Simulation summary

compound; symmetry; theory; remark; result; expt.
rhombohedral PdCrO2; R-3m; B3LYP; -; "lattice parameter a 2.976 angstrom; c 18.143 angstrom"; a = 2.923, c = 18.093 Å (delafossite, 300 K, hexagonal setting, synchrotron X-ray powder diffraction)
L12 Fe3Pt; Pm-3m; vdW-DF2; -; lattice parameter a 3.834 angstrom; a = 3.73 Å (L1_2, ordered, below 850 C)
monoclinic MoO2; P21/c; DFT (PBE); -; "lattice parameter a 5.586 angstrom; length of lattice vector b 4.897 angstrom; c 5.671 angstrom; interaxial angle β 120.21 deg"; a = 4.86, c = 2.79 Å (distorted rutile, rutile-type tetragonal cell of distorted structure, on the paper's own axes)
NdGaO3; Pnma; r²SCAN+D3; -; "lattice parameter a 5.494 angstrom; length of lattice vector b 7.699 angstrom; c 5.422 angstrom"; a = 3.841 Å (perovskite, pseudocubic lattice parameter, on the paper's own axes)
trigonal SrMn2As2; P-3m1; AM05; -; "lattice parameter a 4.123 angstrom; c 7.194 angstrom"; a = 4.29, c = 7.24 Å (trigonal, corrugated honeycomb Mn layers, single crystal, 5 K, single-crystal neutron diffraction)
orthorhombic RuGa2; Fddd; revPBE; -; "lattice parameter a 4.811 angstrom; length of lattice vector b 8.317 angstrom; c 8.799 angstrom"; a = 8.19, c = 8.712 Å (orthorhombic TiSi2 type, ceramic, powder XRD, on the paper's own axes)
L21 Ni2HfAl; -; optB86b-vdW; -; lattice parameter a 6.052 angstrom; a = 6.081 Å (Cu2MnAl type)
triclinic Cs2In2(Te4O10)(TeO3)2; P-1; AM05; -; "lattice parameter a 5.824 angstrom; length of lattice vector b 7.980 angstrom; c 11.247 angstrom; α 78.26 deg; interaxial angle β 89.90 deg; interaxial angle gamma 72.41 deg"; -
PbB4O7; Pmn21; SCAN; -; "lattice parameter a 10.832 angstrom; length of lattice vector b 4.448 angstrom; c 4.243 angstrom"; a = 10.86, b = 4.463, c = 4.251 Å (293 K, diffraction, on the paper's own axes)
monoclinic copper(II) fluoride; P2_1/c; r²SCANh; -; "lattice parameter a 3.320 angstrom; length of lattice vector b 4.522 angstrom; c 5.304 angstrom; interaxial angle β 120.88 deg"; a = 3.294, b = 4.568, c = 5.358 Å (4.2 K, neutron powder diffraction, on the paper's own axes)
infinite-layer LaNiO2; -; vdW-DF-cx; -; "lattice parameter a 3.914 angstrom; c 3.340 angstrom"; a = 3.958, c = 3.363 Å (infinite-layer tetragonal, 300 K, powder XRD)
GaNb4S8; F-43m; revPBE; -; lattice parameter a 10.142 angstrom; a = 9.987 Å (50 K, diffraction)
orpiment (arsenic trisulfide); -; DFT (PBE); it relaxed far from the starting structure; "lattice parameter a 4.660 angstrom; length of lattice vector b 11.146 angstrom; c 12.220 angstrom; interaxial angle β 112.13 deg"; a = 4.263, b = 9.606, c = 12.184 Å (monoclinic alpha (orpiment), 300 K, P21/c setting, synchrotron powder XRD, on the paper's own axes)
C15 ScNi2; -; rev-vdW-DF2; -; lattice parameter a 6.861 angstrom; a = 6.906 Å (diffraction)
D022 VNi3; -; DFT (PBE); -; "lattice parameter a 3.531 angstrom; c 7.213 angstrom"; a = 3.54, c = 7.22 Å (diffraction)
zincblende gallium nitride; -; AM05; -; lattice parameter a 4.502 angstrom; a = 4.5 Å (cubic)
LiLuF4; I41/a; r²SCANh; -; "lattice parameter a 5.100 angstrom; c 10.501 angstrom"; a = 5.13, c = 10.55 Å
malayaite (CaSnSiO5); -; RPBE; -; "lattice parameter a 6.907 angstrom; length of lattice vector b 9.039 angstrom; c 7.350 angstrom; interaxial angle β 113.95 deg"; a = 6.668 Å (X-ray diffraction, on the paper's own axes)
zincblende cadmium selenide; -; MS2; -; lattice parameter a 6.110 angstrom; a = 6.05 Å (sphalerite, 298 K)
trigonal (NH4)6Sb4(SO4)3F12; P3; PBE+D3; -; "lattice parameter a 17.162 angstrom; c 7.536 angstrom"; a = 16.993, c = 7.514 Å (trigonal, single crystal, 153 K, X-ray diffraction)
ilmenite cobalt titanate; -; revPBE; -; "lattice parameter a 5.103 angstrom; c 14.115 angstrom"; a = 5.066, c = 13.918 Å (ilmenite type, 298 K, X-ray diffraction)
orthorhombic strontium azide; Fddd; DFT (PBEsol); -; "lattice parameter a 6.092 angstrom; length of lattice vector b 11.491 angstrom; c 11.724 angstrom"; a = 6.12, b = 11.546, c = 11.826 Å (single crystal, single-crystal X-ray diffraction, on the paper's own axes)
orthorhombic Cs4Ge(P2Se6)2; Pca2_1; revPBE; it relaxed far from the starting structure; "lattice parameter a 16.025 angstrom; length of lattice vector b 8.353 angstrom; c 26.115 angstrom"; a = 14.327, b = 7.62, c = 24.63 Å (293 K, diffraction, on the paper's own axes)
C15 LaRu2; Fd-3m; MS2; -; lattice parameter a 7.624 angstrom; a = 7.702 Å (experimental value quoted from Compton and Matthias)
β-thorium disilicide; -; BLYP; -; "lattice parameter a 4.211 angstrom; c 4.238 angstrom"; a = 4.136, c = 4.126 Å (hexagonal)
BaCoF4; Cmc21; PBE0; -; "lattice parameter a 4.181 angstrom; length of lattice vector b 14.794 angstrom; c 5.910 angstrom"; a = 4.21, b = 14.628, c = 5.852 Å (diffraction, on the paper's own axes)
hexagonal calcium zinc oxysulfide; P6_3mc; r²SCANh; -; "lattice parameter a 3.751 angstrom; c 11.322 angstrom"; a = 3.757 Å (hexagonal)
ReCl3; R-3m; DFT (PBEsol); it relaxed far from the starting structure; "lattice parameter a 10.125 angstrom; c 23.287 angstrom"; a = 10.27, c = 20.37 Å
cryolite (sodium hexafluoroaluminate); -; DFT (PBEsol); -; "lattice parameter a 5.414 angstrom; length of lattice vector b 5.626 angstrom; c 9.473 angstrom; interaxial angle β 124.69 deg"; a = 5.392, b = 5.601, c = 7.756 Å (monoclinic alpha phase, powder, 5 K, P21/n setting, neutron diffraction, on the paper's own axes)
triclinic Hg7InS6Cl5; P-1; DFT (r2SCAN); -; "lattice parameter a 7.495 angstrom; length of lattice vector b 10.653 angstrom; c 13.912 angstrom; α 109.49 deg; interaxial angle β 105.68 deg; interaxial angle gamma 93.13 deg"; -
Magnéli phase tetratitanium heptoxide; -; r²SCAN+rVV10; -; "lattice parameter a 5.576 angstrom; length of lattice vector b 6.902 angstrom; c 7.093 angstrom; α 64.21 deg; interaxial angle β 71.20 deg; interaxial angle gamma 74.99 deg"; a = 5.593 Å (X-ray diffraction, on the paper's own axes)
beta-lithium gallate; -; DFT (LDA); -; "lattice parameter a 5.331 angstrom; length of lattice vector b 6.256 angstrom; c 4.939 angstrom"; a = 5.395, b = 6.367, c = 5.005 Å (diffraction, on the paper's own axes)